Calculated properties

Q: What does WC give for Ge5C in P3m1?
A: The volume per atom is 19 Å^3/atom.

When Sn3O4 (monoclinic, P21/c) is measured, the highest zone-centre phonon is 700 cm⁻¹ (film, 295 K, Raman).
Task: estimate the r²SCAN+rVV10 result for Sn3O4 in P21/c (+2% axial strain along [001] at fixed cross-section) (remark: without LO-TO splitting).
Answer: top zone-centre optical mode 704 cm⁻¹

Experiment gives HfSi (Pnma) a = 6.889, b = 3.772, c = 5.223 Å (diffraction, on the paper's own axes) and a density of 10.28 g/cm³ (X-ray).
Q: What does r²SCAN give for FeB-type HfSi?
A: The unit-cell edge length a is 6.864 angstrom, the cell parameter along the b axis is 3.774 angstrom, the lattice parameter c is 5.226 angstrom, the ρ is 10.14 g/cm3, the ⟨dNN⟩ is 2.578 angstrom and the shortest bond length from Si to its first coordination sphere is 2.454 angstrom.

Task: estimate the OFR2 result for VZr2C3 in P4/mmm.
Answer: average DOS within approximately ±0.4 eV of the Fermi level 0.394 states/eV per atom

Q: What does PBEsol give for InCuBe2Te4 in I-42m?
A: The ΔHf is -0.3 eV atom⁻¹.

Task: estimate the PBEsol result for In4S2Te3Se in P1 (+2% biaxial strain in the (010) plane).
Answer: volume per atom 32 Å^3/atom

Task: estimate the PBEsol result for RhRbSe2 in R-3m.
Answer: elastic modulus C13 36.29 GPa, elastic modulus C33 71.99 GPa, elastic modulus C44 30.65 GPa, Voigt-Reuss-Hill Poisson ratio ν_VRH 0.274, polycrystalline longitudinal sound velocity 4.027 km s⁻¹ and speed of sound (shear waves, polycrystal) 2.248 km s⁻¹

As measured, InS (Pnnm) has a density of 5.18 g/cm³.
Task: estimate the r²SCAN+D3(BJ) result for InS in C2/m.
Answer: unit-cell edge length a 6.716 angstrom, cell parameter along the b axis 3.878 angstrom, lattice parameter c 8.444 angstrom, ρ 4.600 g/cm3, ⟨dNN⟩ 2.522 angstrom and average nearest-neighbor distance around S (CN = 3) 2.522 angstrom

Task: estimate the HSE06 result for ordered BeZn0.5Cd0.5Se2 in I-4.
Answer: calculated smallest valence-to-conduction band gap at the same k-point 3.179 eV

Task: estimate the LDA result for RhYLiSb in F-43m.
Answer: volume per atom 17 Å^3/atom

Q: What does r²SCAN give for AgYS2 in P212121 (constrained to the YAgSe2 lattice) (remark: without LO-TO splitting)?
A: The top zone-centre optical mode is 309 cm⁻¹.

Task: estimate the HSE06 result for Ba2AgAs in R3m (on the lattice of Ba2AgP).
Answer: calculated bandgap 1.1 eV

Task: estimate the PBEsol result for MoSnGe2 in Pmc21 (remark: without LO-TO splitting).
Answer: top zone-centre optical mode 274 cm⁻¹

Task: estimate the PET-MAD-S 1.6 (machine-learned potential) result for ordered Cd0.5Hg0.5Te in P-4m2 (1/1 superlattice).
Answer: volume per atom 35 Å^3/atom

Q: What does PBEsol give for delta-SnAu in P63/mmc?
A: The bulk modulus K is 90 GPa.

In experiments on unstrained ZrSiO4 (zircon, tetragonal, I41/amd), the highest zone-centre phonon is 1008 cm⁻¹ (Raman spectroscopy).
Task: estimate the r²SCAN+D3(BJ) result for zircon (ZrSiO4) (+3% (110) biaxial strain) (remark: without LO-TO splitting).
Answer: top zone-centre optical mode 975 cm⁻¹

Task: estimate the r²SCAN result for YAlN2 in P3m1.
Answer: me* 0.26 m0

Measurements on unstrained TiO2 (brookite, Pbca) find a static permittivity of 80 (natural mineral sample).
Q: What does r²SCAN+D3(BJ)-ATM give for brookite TiO2 in Pbca (-0.8% uniaxial strain parallel to [001])?
A: The static k value is 59.

Q: What does r²SCAN give for PdSrF6 in Fm-3m (+3% (001) biaxial strain)?
A: The static k value is 5.

Task: estimate the PBEsol+SOC result for InY3N in Pm-3m (constrained to the Sc3InN lattice).
Answer: average DOS within approximately ±0.2 eV of the Fermi level 0.282 states/eV per atom

Q: What does HSE06 give for Ga2SbS4 in I4/m (+1.6% biaxial strain in the (001) plane)?
A: The lowest Γ-point phonon frequency excluding acoustic modes (imaginary reported as negative) is -51.31 cm⁻¹.

Task: estimate the LDA result for BaSrSn in F-43m.
Answer: lowest Γ-point phonon frequency excluding acoustic modes (imaginary reported as negative) 95.37 cm⁻¹

In the lab, CaCO3 (R-3c) at ambient pressure shows a volume of 12.25 Å³/atom (diffraction).
Q: What does PBEsol give for calcite CaCO3 (at 7.5 GPa)?
A: The volume per atom is 11 Å^3/atom.

Q: What does r²SCAN+rVV10 give for Al3Ni2Pt in P4/mmm?
A: The volume per atom is 13 Å^3/atom.

Task: estimate the HSE06 result for ordered Ga0.5Al0.5As0.75Sb0.25 in Fmm2.
Answer: ΔHf -0.5 eV atom⁻¹

Task: estimate the rVV10 result for Sn2HfF8 in C2/m.
Answer: direction-averaged hole mass mh (harmonic mean) 1.076 m0

Q: What does HSE12 give for Pd3ScMg2 in P4/mmm?
A: The calculated bandgap is 0.0 eV.

Q: What does MACE-MPA-0+D3(BJ) (machine-learned potential) give for H2HgNCl in Pmma (-0.5% uniaxial strain parallel to [010]) (remark: without LO-TO splitting)?
A: The top zone-centre optical mode is 3232 cm⁻¹.

Q: What does PBEsol give for ilmenite-type SnZnO3 in R-3 (+2.4% uniaxial strain parallel to [0001])?
A: The lowest Γ-point phonon frequency excluding acoustic modes (imaginary reported as negative) is 107.6 cm⁻¹.

Task: estimate the HSE06 result for Ba2ScBiO6 in R-3 (+1% biaxial strain in the (0001) plane).
Answer: calculated smallest valence-to-conduction band gap at the same k-point 3.547 eV

Task: estimate the r²SCAN result for AuKC2 in P42/mmc (+1.2% (001) biaxial strain).
Answer: strain perpendicular to the (001) plane -0.837 %

Q: What does r²SCAN+SOC give for ScYSe2 in R3m?
A: The volume per atom is 22 Å^3/atom.